Crystal  Space group  System  measured  Functional  Result
Be₂GeO₄  Pnma  -  -  DFT (r2SCAN)  max. principal κ_L (300 K, BTE, r2SCAN) 52.61 W/(m K); ratio of lattice thermal conductivity to coefficient of linear thermal expansion at 300 K (r2SCAN) 9.29 MW/m
PaTe₅  Cmcm  -  -  vdW-DF-cx  E_f -0.41 eV/atom
K₆NaGeVO₈  P2₁  -  -  DFT (r2SCAN)  lattice thermal conductivity along the a axis at 300 K from the Boltzmann transport equation with r2SCAN 0.72 W/(m K); κ_L along b at 300 K (r2SCAN, phonon BTE) 0.85 W/(m K); c-axis phonon thermal conductivity κ_ph at T = 300 K (Boltzmann transport equation, r²SCAN meta-GGA) 0.70 W/(m K); Λ_50 at 300 K (phonon BTE, r2SCAN) 9.7 nm; average lattice thermal conductivity κ_L at 300 K without isotope scattering (Boltzmann transport equation, r2SCAN) 0.77 W/(m K); four-phonon contribution to the total scattering rate of heat-carrying phonons at 300 K (BTE, r2SCAN) 22.5 %
Ti₄N₅  I4/m  (130) surface  -  DFT (r2SCAN)  surface energy per unit area 1.27 J/m²
Bi₃Pt₂Sb  R-3  -  -  HSE06, intrinsic part, bands filled at 300 K  σ_SH (HSE06) 379 ħ/e S/cm; HSE06 spin Hall conductivity with spin polarization parallel to the spin current 169 ħ/e S/cm
Ga₈PdSc₂  P4/mmm  -  -  DFT (r2SCAN)  incompressibility 90 GPa
AlSbTe  Pnma  temperature: 600, bands: hse06, carriers: electrons, doping: 19  -  strained cells' stresses (r²SCAN)  longitudinal modulus used as AMSET input 45 GPa
Sn₄Ba₇Sb₃O₂₁  R-3m  -  -  r²SCAN+rVV10  incompressibility 154 GPa
GdLu3O6  Ia-3  temperature: 300  -  DFT (r2SCAN)  four-phonon contribution to the total scattering rate of heat-carrying phonons at 300 K (BTE, r2SCAN) 2.5 %
GaNaTe₂  Pmc2₁  -  -  DFT (r2SCAN)  static ε_r 8.4
trirhenium nonaiodide  R-3m  (10-11) surface  -  DFT (r2SCAN)  surface energy per unit area 0.01 J/m²
cubic KSF  Fm-3m  -  volume 14.99 Å³/atom (diffraction)  DFT (r2SCAN)  V/N 14.4 Å^3/atom
In4S3  Pnnm  temperature: 600, bands: hse06, carriers: electrons, doping: 19  -  strained cells' levels (r²SCAN, without spin-orbit coupling)  electron deformation potential 2.0 eV
Li4Mg4Pt2Au2In3Al  Cmm2  -  -  DFT (r2SCAN)  V/N 16.8 Å^3/atom
Au₃CuTi  Cm  pair: Au Cu  -  PET-OMATPES, in a cluster expansion on structures that the potential relaxed and DFT didn't  anti-site defect concentration at T = 1000 K (MLIP-trained CE) 75 %; ordering energy from an MLIP-based cluster expansion 11 meV/atom
Al₅Sc₂Si  P4/mmm  -  -  r²SCAN+rVV10  G-modulus 61 GPa; Young's modulus (Y) 150 GPa
Nb₄Fe₂Sr₃O₁₁  P4/mmm  -  -  DFT (r2SCAN)  ρ 5.95 g cm⁻³; energy relative to competing phases 104 meV/atom; cohesive energy E_c 6.25 eV/atom; Fermi-level density of states 0.29 per eV per atom
NiCaO₂  R-3m  -  -  DFT (r2SCAN)  V/N 11.0 Å^3/atom
chalcopyrite cadmium silicon diarsenide  -  -  density 5.117 g/cm³ (chalcopyrite, X-ray)  DFT (r2SCAN)  ρ 5.04 g cm⁻³; cohesive energy E_c 3.07 eV/atom
ZnCuAgSiTe₄  Pc  -  -  r²SCANh  V/N 28.1 Å^3/atom
Al₃ZnGeN₅  P222₁  -  -  HISS  theoretical HISS band gap 4.64 eV; theoretical smallest vertical gap relative to the band gap E_g, both from HISS 0.00 eV
LiNbO3-type ZnSnO3  R3c  -  -  DFT (r2SCAN)  V/N 11.3 Å^3/atom
CuLaO₃  Cmcm  nonmagnetic calculation  -  r²SCAN+U  theoretical smallest valence-to-conduction band separation at the same k-point 0.65 eV
marcasite LiO2  Pnnm  -  -  DFT (r2SCAN)  highest zone-centre vibrational wavenumber excluding the longitudinal-optical (LO) shift 1247 cm^-1; strongest IR peak intensity normalized to the sum of all IR intensities 39 %; integrated intensity of the strongest infrared band 256 km/mol per formula unit; total integrated infrared absorption intensity per unit volume 24.40 km/mol per Å³; frequency ω of the phonon with the highest infrared intensity 362 cm^-1
BeMgO₂  I-42d  temperature: 300  -  DFT (r2SCAN)  max. principal κ_L (300 K, BTE, r2SCAN) 34.54 W/(m K); average lattice thermal conductivity κ_L at 300 K without isotope scattering (Boltzmann transport equation, r2SCAN) 34.16 W/(m K); four-phonon contribution to the total scattering rate of heat-carrying phonons at 300 K (BTE, r2SCAN) 3.0 %; Λ_50 at 300 K (phonon BTE, r2SCAN) 50.3 nm; lattice thermal conductivity along the a axis at 300 K from the Boltzmann transport equation with r2SCAN 34.54 W/(m K); κ_L along b at 300 K (r2SCAN, phonon BTE) 34.54 W/(m K)
Co₂MnScSi₂  P2₁/m  (201) surface  -  DFT (r2SCAN)  surface energy per unit area 1.94 J/m²
Be₂CuBS₄  I-4  carriers: electrons  -  full matrix elements in PBEsol, on HSE06's bands  mobility of electrons from a full-matrix-element calculation 320 cm²/Vs
Cd2OSe  I-42d  (110) surface  -  DFT (r2SCAN)  surface energy per unit area 0.54 J/m²
niobium oxydiiodide  C2  -  -  r²SCAN+D4  incompressibility 25 GPa
HfNiSi₂O₇  C2  -  -  r²SCAN+U  magnetic moment 0.00 μB/atom
Be₃B₂  R-3c  -  -  DFT (r2SCAN)  theoretical energy gap 0.00 eV
O3-lithium titanium disulfide  -  (10-17) surface  -  DFT (r2SCAN)  WF 3.84 eV